Crystal	Space group	System	experimental value	Theory	Remark	Result
C8H6N2O2Se4	No. 2	-	-	optB88-vdW	doubtful	mean electron mass 0.63 electron masses
AuHf4Pt3	No. 6	-	-	PBEsol	-	bulk modulus 184 GPa
F3NS	No. 62	-	-	r2SCAN	-	mean electron mass 0.81 electron masses
Al5As3Se3	Pmm2	at 1 GPa	-	mBJ	-	hole mass (harmonic mean over directions) 1.040 m_e
Al2Cu3Nb	No. 194	-	-	PBEsol	-	bulk modulus 153 GPa
NiPt2Si3	No. 160	-3% biaxial strain in the (11-20) plane	-	PBEsol	-	density of states within about 0.2 eV of the Fermi level 0.450 states/eV per atom; energy relative to the unstrained cell 13.58 meV/atom; mean in-plane stress, positive in tension -4.594 GPa
Mo2Si4TaTi	No. 25	-2.4% biaxial strain in the (100) plane	-	r2SCAN	-	lattice constant a 3.208 Å; lattice constant b 7.767 Å; lattice constant c 4.670 Å; density 7.607 g/cm³; mean distance to the nearest neighbour 2.576 Å; shortest distance from Si to its first shell of neighbours 2.562 Å
AlLa2	No. 62	-	-	BLYP	-	density of states within about 0.4 eV of the Fermi level 1.083 states/eV per atom
O12Pb2Y5	No. 12	-	-	SevenNet-0 (machine-learned potential)	-	volume 14.7 Å³ per atom
Ruddlesden-Popper Ba2O4Zr	No. 139	+3% shear strain between [001] and [100]	-	PBEsol	doubtful	mean electron mass 0.53 electron masses
Sn2Pb11Si	R3m	-	-	PBEsol	-	energy of formation 0.31 eV per atom
calcium selenite (CaSeO3)	No. 14	-	-	PBEsol+D3(BJ)	-	theoretical smallest direct gap 4.447 eV
Pt8Sn	No. 139	+1.6% biaxial strain in the (110) plane	-	GFN1-xTB (tight binding)	-	energy relative to the unstrained cell 1.468 meV/atom; mean in-plane stress, positive in tension 0.767 GPa
Mn7Fe	Fm-3m	-	-	PBEsol	-	density of states within about 0.2 eV of the Fermi level 1.451 states/eV per atom; shear modulus (Hill average) 153.4 GPa; Young's modulus (Hill average) 395.5 GPa; elastic constant C11 446.5 GPa; elastic constant C12 245.7 GPa; elastic constant C44 203.8 GPa
Bi2O10Te3	No. 15	-2.25% biaxial strain in the (001) plane	-	HSE06	-	theoretical smallest direct gap 4.007 eV
2H-zinc selenide	-	+3% uniaxial strain along [11-20]	unstrained ZnSe (P63mc): volume = 22.39 Å³/atom (diffraction)	HSE06	-	volume 23.5 Å³ per atom
Pb3S4Sn	No. 221	-	-	HSE06	-	theoretical band gap 0.00 eV
LaAuSe2	Pc	-	-	PBEsol	-	mean electron mass 0.58 electron masses
Br2ClCs2ISn	No. 6	-	-	PBEsol	doubtful: the gap is so narrow that the bands may be inverted	hole mass (harmonic mean over directions) 1.834 m_e
PZO (PbZrO3)	No. 38	-	-	TASK	-	theoretical band gap 4.20 eV
BaMn2Sn2	I4/mmm	-	-	r2SCAN-L	-	theoretical band gap 0.00 eV
La2NaO6Ta	No. 14	+1.5% shear strain between [010] and [001]	-	HSE06	-	mean distance to the nearest neighbour 2.097 Å; shortest distance from O to its first shell of neighbours 1.976 Å; longest distance from O to its first shell of neighbours 2.001 Å
YbLa2O4I	P4/mmm	+3% biaxial strain in the (001) plane	-	HSE06	4f levels left out	theoretical band gap 3.91 eV
BaNiCu2	R3m	-2% biaxial strain in the (0001) plane	-	PBEsol	-	theoretical band gap 0.00 eV
C10H10F6ClN2P	No. 12	+3% shear strain between [100] and [010]	-	DD-RSH-CAM	doubtful: the differences between the cells may be largely numerical noise or rounding	theoretical band gap 7.62 eV
CaGa4O7	No. 15	+2.4% uniaxial strain along [100]	-	r2SCAN	-	lattice constant a 13.47 Å; lattice constant b 9.072 Å; lattice constant c 5.621 Å; density 4.331 g/cm³; mean distance to the nearest neighbour 1.874 Å; shortest distance from Ca to its first shell of neighbours 2.326 Å
Al10MgO16	No. 160	+0.8% uniaxial strain along [1-100]	-	HSE06	-	theoretical smallest direct gap 6.665 eV; energy relative to the unstrained cell 0.540 meV/atom; uniaxial stress, positive in tension 2.601 GPa
Li3InSc8Ni4	I4/mmm	-	-	PET-OMat-S (machine-learned potential)	-	volume 19.0 Å³ per atom
Cr3Sn	No. 223	on the lattice of Mo3Sn	-	WC	-	density of states within about 0.2 eV of the Fermi level 1.295 states/eV per atom; largest spin moment on one atom 0.000 μB
Ru3Zn	No. 44	-	-	MACE-MPA-0 (machine-learned potential)	-	energy of formation 0.12 eV per atom
ordered Sn0.5Ge0.5Pb2	No. 164	-	-	r2SCAN	-	energy of formation 0.20 eV per atom
Ni7Pt	No. 65	+2.4% biaxial strain in the (001) plane, other dimensions held	-	MEAM (force field)	-	energy relative to the unstrained cell 16.55 meV/atom; mean in-plane stress, positive in tension 9.113 GPa